GFN1-xTB (tight binding) gives Sn$_{3}$Ge$_{2}$Si (P3m1) a c$_{44}$ of 21.53 GPa. MACE-MPA-0 (machine-learned potential) predicts that NaTiNBr (R3m) has a c$_{44}$ of 26.42 GPa. PET-MAD-S 1.6 (machine-learned potential) gives WMoC (P3m1) a c$_{44}$ of 113.0 GPa, a VRH Poisson's ratio of 0.311, an aggregate compressional wave velocity V$_{P}$ of 5.932 km/s, a v$_{t}$ (polycrystal) of 3.106 km/s and an elastic Debye temperature θ$_{D}$ of 446.0 K. PET-OMAD-S (machine-learned potential) gives In3Ga2P4As (R3m) a c$_{44}$ of 28.67 GPa, a VRH Poisson's ratio of 0.290, a Vickers hardness H$_{V}$ from an empirical formula of 4.905 GPa, an aggregate compressional wave velocity V$_{P}$ of 4.800 km/s, a v$_{t}$ (polycrystal) of 2.612 km/s and an elastic Debye temperature θ$_{D}$ of 301.6 K. PET-OMAD-S (machine-learned potential) predicts that HfNbAlC (P-3m1) has a c$_{44}$ of 109.2 GPa and a VRH Poisson's ratio of 0.226. PET-MAD-S 1.6 (machine-learned potential) predicts that Pb$_{5}$SSe$_{2}$Te$_{2}$ (R3m) has a c$_{44}$ of 36.66 GPa. SevenNet-0 (machine-learned potential) gives SnSi$_{7}$C$_{8}$ (R3m) a c$_{44}$ of 97.86 GPa, a VRH Poisson's ratio of 0.263 and a Vickers hardness H$_{V}$ from an empirical formula of 16.34 GPa. As measured, TiNbCN (alloy, Fm-3m) has a Poisson's ratio of 0.22 (sound velocity). PET-OMat-S (machine-learned potential) predicts that TiNbCN (P4/mmm) has a c$_{44}$ of 116.4 GPa, a VRH Poisson's ratio of 0.268, an aggregate compressional wave velocity V$_{P}$ of 8.539 km/s, a v$_{t}$ (polycrystal) of 4.810 km/s and an elastic Debye temperature θ$_{D}$ of 724.4 K. PET-MAD-S 1.6 (machine-learned potential) predicts that Ga$_{5}$AlN$_{4}$P$_{2}$ (P3m1) has a c$_{44}$ of 66.44 GPa, a VRH Poisson's ratio of 0.277 and a Vickers hardness H$_{V}$ from an empirical formula of 10.94 GPa. PBEsol predicts that LiGaO2 (P4/mmm) has a c$_{44}$ of 139.7 GPa. PET-OMat-S (machine-learned potential) predicts that TiCrC$_{2}$ (R-3m) has a c$_{44}$ of 186.0 GPa, a VRH Poisson's ratio of 0.210, an aggregate compressional wave velocity V$_{P}$ of 9.054 km/s, a v$_{t}$ (polycrystal) of 5.482 km/s and an elastic Debye temperature θ$_{D}$ of 858.0 K. MACE-MPA-0 (machine-learned potential) gives BaAg$_{2}$Ga (R-3m) a c$_{44}$ of 10.76 GPa, a VRH Poisson's ratio of 0.289, an aggregate compressional wave velocity V$_{P}$ of 2.938 km/s, a v$_{t}$ (polycrystal) of 1.600 km/s and an elastic Debye temperature θ$_{D}$ of 176.2 K.